DFT results

PET-MAD-S 1.6 (machine-learned potential) run on tetragonal WSO6 (P4/mmm), under 3 GPa pressure finished: cell volume per atom = 11.5 A^3/atom
PBE+D3(BJ) run on monoclinic hafnium zirconium chloride HfZrCl8 (P2) finished: cell volume per atom = 27.4 A^3/atom
SevenNet-l3i5 (machine-learned potential) run on trigonal vanadium tungsten carbide VWC (P3m1) finished: cell volume per atom = 11.9 A^3/atom
PBE run on orthorhombic Al4PAs2Sb (Amm2) finished: cell volume per atom = 24.4 A^3/atom
WC run on hexagonal hafnium titanium boride HfTiB4 (P6/mmm), +2.4% axial strain in the [0001] direction finished: cell volume per atom = 9.2 A^3/atom
PBEsol run on C15 NbCr2 (Fd-3m), biaxially strained by -1% in the (111) plane finished: cell volume per atom = 13.4 A^3/atom; vs measured: unstrained NbCr2 (Fd-3m): volume = 14.13 Å³/atom (diffraction)
rVV10 run on trigonal tungsten tin telluride WSnTe4 (P3m1) finished: cell volume per atom = 30.5 A^3/atom
EAM (force field) run on TaWCo6 (P4/mmm) finished: cell volume per atom = 12.3 A^3/atom
PBE run on cubic Laves phase Be2Cu, under 9 GPa pressure finished: cell volume per atom = 8.5 A^3/atom
GFN1-xTB (tight binding) run on rock-salt PbTe (Fm-3m), -1% uniaxial strain along [001] finished: cell volume per atom = 29.8 A^3/atom; vs measured: unstrained PbTe (Fm-3m): volume = 33.60 Å³/atom (diffraction)
PBEsol run on monoclinic potassium tin selenide K2Sn2Se5 (C2/c), biaxially strained by -1% in the (010) plane finished: cell volume per atom = 29.6 A^3/atom
PBEsol run on HfAg5Sn2 (Pmm2), +1% biaxial strain in the (100) plane finished: cell volume per atom = 18.9 A^3/atom
PET-OMat-S (machine-learned potential) run on ScNbO4 (Cmmm) finished: cell volume per atom = 12.3 A^3/atom
Stillinger-Weber (force field) run on orthorhombic CdZn3S2Te2 (Amm2), Imm2 ordered phase finished: cell volume per atom = 25.3 A^3/atom
SevenNet-l3i5 (machine-learned potential) run on tetragonal yttrium titanium aluminum oxide YTiAl2O6 (I-42m) finished: cell volume per atom = 9.8 A^3/atom
PET-MAD-S 1.6 (machine-learned potential) run on fluorite-type NiSi2, biaxially strained by -1.5% in the (001) plane finished: cell volume per atom = 12.7 A^3/atom; vs measured: unstrained NiSi2 (Fm-3m): volume = 13.17 Å³/atom (diffraction)
r2SCAN+D3(BJ) run on antifluorite Li2S (Fm-3m) finished: cell volume per atom = 15.1 A^3/atom; vs measured: volume = 15.62 Å³/atom (diffraction)
r²SCAN run on rhombohedral Tl8C4Te2SeS (R3m), biaxially strained by -2% in the (11-20) plane finished: cell volume per atom = 25.1 A^3/atom
r²SCAN run on hexagonal lutetium telluride Lu8Te (P-62m), -1% axial strain in the [11-20] direction finished: cell volume per atom = 28.3 A^3/atom; vs measured: unstrained Lu8Te (P-62m): volume = 28.74 Å³/atom (diffraction)
PBEsol run on tetragonal Cu2PbGeS4 (I-4), biaxially strained by -1.2% in the (001) plane finished: cell volume per atom = 21.0 A^3/atom
MACE-MPA-0 (machine-learned potential) run on Ba3CaTa2O9 (P-3m1) finished: cell volume per atom = 15.2 A^3/atom
PET-OMAD-S (machine-learned potential) run on Ga4C (P-43m), at 6 GPa finished: cell volume per atom = 14.5 A^3/atom
GFN1-xTB (tight binding) run on monoclinic W2Mo2SSe7 (Pm), biaxially strained by +4.5% in the (001) plane finished: cell volume per atom = 20.6 A^3/atom
PBEsol run on zinc blende AlP (F-43m), biaxially strained by -1% in the (001) plane finished: cell volume per atom = 20.2 A^3/atom